formula	space group	case	functional	remark	theoretical band-gap energy [eV]	experiment
orthorhombic C8O4Te2	Pnnm, no. 58	(001) in-plane biaxial strain of +3%	HSE06+D3	-	1.7	-
In3Ga2BN6	P3m1	-	WC	-	0.0	-
tetragonal AlMn	P4/mmm, no. 123	ε_biax = +2.4% in the (001) plane, all other strains zero	DFT-r2SCAN	not the ground state	0.0	-
hexagonal MoC	P6_3/mmc, no. 194	at the lattice parameters of MoN	DFT-HSE06	-	0.0	unstrained MoC (phase not stated): band gap 0 eV (a metal, no gap)
Pt3NiTe8	R-3m	on the lattice of Pt3NiSe8	HSEsol	-	0.0	-
tetragonal Sr2Sc2O5	P4/mmm, no. 123	at the lattice parameters of Sr2Lu2O5	DFT-PBEsol	-	2.0	-
rhombohedral Ga4AlAsN6	R3, no. 146	-	DFT-r2SCAN	-	1.0	-
KSrSiO3F	P-6m2	on the lattice of KSrCO3F	B3LYP	-	4.8	-
h-BN	P63/mmc	-3.6% uniaxial strain along [1-100]	r2SCAN+rVV10	-	4.2	unstrained BN (hexagonal (h-BN), P63/mmc): band gap 5.8 eV (reflection)
monoclinic Ag4Au5Zn	P2/m, no. 10	under uniaxial strain of +1% in the [100] direction	DFT-HSE06	-	0.0	-
hexagonal Sc2BiSb	P-6m2, no. 187	-	DFT-HSE06	-	0.0	-
tetragonal CuInTe2	I-42d, no. 122	-	r2SCAN0	-	1.8	band gap 0.95 eV (chalcopyrite, 298 K)
rhombohedral Rb2KAg3Bi2	R-3m, no. 166	-	DFT-HSE06	-	1.5	-
orthorhombic Mg3ZnSe2Te2	Pmm2, no. 25	-	DFT-r2SCAN	-	2.1	-
tetragonal W2NbAl5	I4/mmm, no. 139	-	optB88-vdW	-	0.0	-
trigonal CdSb4Te7	P-3m1, no. 164	-	vdW-DF-cx	-	0.2	-
cubic Cd6TiO8	Fm-3m, no. 225	external pressure of 4 GPa	DFT-PBEsol	-	0.3	-
tetragonal Ag4CuAuTa2Te8	I-4m2, no. 119	-	DFT (LDA)	-	1.2	-
monoclinic CrTeBr	C2/m, no. 12	-	DFT (LDA)	-	0.3	-
tetragonal La2Sb2O4I3Br	I4mm, no. 107	-	OFR2	-	1.3	-
orthorhombic MoCo5PtAl	Amm2, no. 38	-	rSCAN	doubtful	0.0	-
cubic MgY	Pm-3m, no. 221	at the lattice parameters of MgLa	WC	-	0.0	-
trigonal MgSb2O6	P-31m, no. 162	-	DFT-HSE06	-	4.2	MgSb2O6 (P42/mnm): optical gap 4.05 eV (the middle of three measurements from 3.86 to 4.3 eV, at an unstated temperature)
monoclinic TaMo3Se6Te2	Cm, no. 8	under uniaxial strain of +1% in the [100] direction	HISS	-	0.0	-